Calculated properties

When GeO8Si2Zr (No. 156) is calculated with revTPSS, the CBM effective mass is 0.66 m_e.

When rutile (titania) ((001) in-plane biaxial strain of +0.75%) is calculated with SevenNet-l3i5 (machine-learned potential), the lowest zone-centre optic mode frequency (negative when imaginary) is -134.0 cm^-1.

When MgSiP2 (I-42d) is measured, the band gap is 2.03 eV (chalcopyrite, 298 K, pseudodirect, E perpendicular to c, photoconductivity). We ran HSE06@PBE on chalcopyrite magnesium silicon phosphide (No. 122) and found that its computed energy band gap is 2.03 eV.

When NbVSiGe (Pmm2) (at 10 GPa) is calculated with PBEsol, the volume per atom is 14.1 Å3/atom.

When HgSeTe3Zn3 (No. 160) is calculated with Stillinger-Weber (force field) (remark: without LO-TO splitting), the highest optical phonon frequency at Γ is 301 cm^-1.

When alpha-molybdenum diboride ((0001) in-plane biaxial strain of -1%) is calculated with BLYP (remark: without LO-TO splitting), the highest optical phonon frequency at Γ is 830 cm^-1.

When CdZnSeTe (P3m1) (-3% uniaxial strain along [1-100]) is calculated with PET-MAD-S 1.6 (machine-learned potential) (remark: without LO-TO splitting), the highest optical phonon frequency at Γ is 203 cm^-1.

When BeSe2Sn (No. 166) is calculated with MACE-MPA-0 (machine-learned potential), the elastic stiffness coefficient c11 is 60.29 GPa, the elastic stiffness coefficient c12 is 63.99 GPa, the elastic stiffness coefficient c13 is 45.78 GPa, the elastic stiffness coefficient c33 is 116.9 GPa and the elastic stiffness coefficient c44 is 25.60 GPa.

We ran PBEsol on C3GeSi2 (No. 186) (at the lattice parameters of TiSi2C3) and found that its CBM effective mass is 0.45 m_e.

When ordered AlAs0.5Sb0.5 (No. 160) (-2% [11-20] uniaxial strain) is calculated with r2SCAN+D3(BJ), the computed direct gap E_g,dir is 0.826 eV.

We ran optB88-vdW on SSeZr (No. 156) and found that its directional harmonic mean hole mass ⟨1/m_h*⟩⁻¹ is 0.313 m_e, its polycrystalline shear modulus in the Voigt-Reuss-Hill approximation is 23.73 GPa, its Young's modulus E in the Hill approximation is 58.65 GPa, its elastic stiffness coefficient c11 is 123.9 GPa and its elastic stiffness coefficient c12 is 27.14 GPa.

We ran PBE on As4In6NP (No. 25) and found that its volume per atom is 26.7 Å3/atom.

When AgNaO (I4/mmm) is measured, a = 9.52, c = 4.617 Å. When AgNaO (No. 139) is calculated with r2SCAN, the a is 9.415 Å, the length of lattice vector c is 4.594 Å, the ρ_calc is 4.790 g/cm^3 and the average nearest-neighbor distance is 2.148 Å.

We ran PBEsol on AsB4N3 (No. 25) and found that its distance from boron to the furthest atom in its first coordination sphere is 1.678 Å.

We ran HSE03 on a sheet of Bi2SSeTe (+0.75% biaxial strain in its plane) and found that its computed direct gap E_g,dir is 1.764 eV.

When Ag9InSn2 (No. 187) ((11-20) in-plane biaxial strain of +2.4%) is calculated with PET-OMat-S (machine-learned potential), the volume per atom is 20.3 Å3/atom.

We ran r2SCAN on SnSi2O6 (C2) (remark: doubtful) and found that its directional harmonic mean hole mass ⟨1/m_h*⟩⁻¹ is 3.073 m_e.

When Co3Cu3V2 (No. 12) (-4.5% uniaxial deformation along [001], cell otherwise fixed) is calculated with RPBE, the density of electronic states g(E) within roughly 0.2 eV on either side of the Fermi level is 0.605 states/eV per atom.

In experiments on Th (Fm-3m), the band gap is 0 eV (a metal, no gap). We ran r2SCAN on Th (thorium) (No. 225) (relaxed from I4/mmm) and found that its computed energy band gap is 0.00 eV.

We ran optB88-vdW on TiSiO4 (titanium orthosilicate) (No. 82) (remark: doubtful: it relaxed to a cell whose proportions differ from the given one's by over 8%) and found that its compression modulus is 13 GPa.

We ran PET-OMat-S (machine-learned potential) on CdFe3Sn (No. 160) ((0001) in-plane biaxial strain of -0.75%) and found that its total energy per atom referenced to zero strain is 1.227 meV/atom and its average in-plane normal stress (+ tensile, − compressive) is -1.645 GPa.

When Al7Pd3 (No. 229) is calculated with r2SCAN, the volume per atom is 16.6 Å3/atom.

When a sheet of Sb2Te3 is calculated with r2SCAN, the electron affinity is 4.27 eV.

When FeNi (No. 227) is calculated with r2SCAN (remark: doubtful: it includes the strain energy of another functional's geometry), the relative energy E_rel (reference: R-3m ordering) is -16.20 meV/atom.

When ordered Hg0.25Zn0.75Se (No. 156) is calculated with PET-OMAD-S (machine-learned potential), the lowest zone-centre optic mode frequency (negative when imaginary) is 24.99 cm^-1.

In the lab, unstrained N2SZr2 (P-3m1) shows a = 3.605, c = 6.412 Å (diffraction). We ran PBEsol on alpha-N2SZr2 ((11-20) in-plane biaxial strain of -1.2%) and found that its a is 3.572 Å, its length of lattice vector c is 6.294 Å, its ρ_calc is 5.726 g/cm^3, its average nearest-neighbor distance is 2.241 Å, its shortest N–X distance (X in the first shell) is 2.112 Å and its distance from nitrogen to the furthest atom in its first coordination sphere is 2.153 Å.

We ran SevenNet-0 (machine-learned potential) on ScGa2AlN4 (P-42m) (at 12 GPa) and found that its volume per atom is 11.4 Å3/atom.

When CoNi2Pt (No. 12) is calculated with PBEsol, the density of electronic states g(E) within roughly 0.2 eV on either side of the Fermi level is 1.234 states/eV per atom, the average band velocity magnitude at E_F is 2.610 10⁵ m/s, the spin polarization around the Fermi energy is -69.88 % and the largest local magnetic moment (spin contribution) is 1.723 μB.

When 3C-SiC (F-43m) (+1.5% biaxial strain in the (001) plane, other dimensions held) is calculated with PBEsol, the average nearest-neighbor distance is 1.906 Å, the shortest C–X distance (X in the first shell) is 1.906 Å and the distance from carbon to the furthest atom in its first coordination sphere is 1.906 Å.

When O6Pb2SnTi (No. 160) ((0001) in-plane biaxial strain of +2%) is calculated with HSE06, the computed energy band gap is 3.83 eV.

When AsCdO6V (No. 2) is calculated with LDA, the formation enthalpy is -1.93 eV per atom.

We ran PBEsol on N2O3Zr3 (No. 36) ((100) in-plane biaxial strain of -1%) and found that its volume per atom is 14.0 Å3/atom.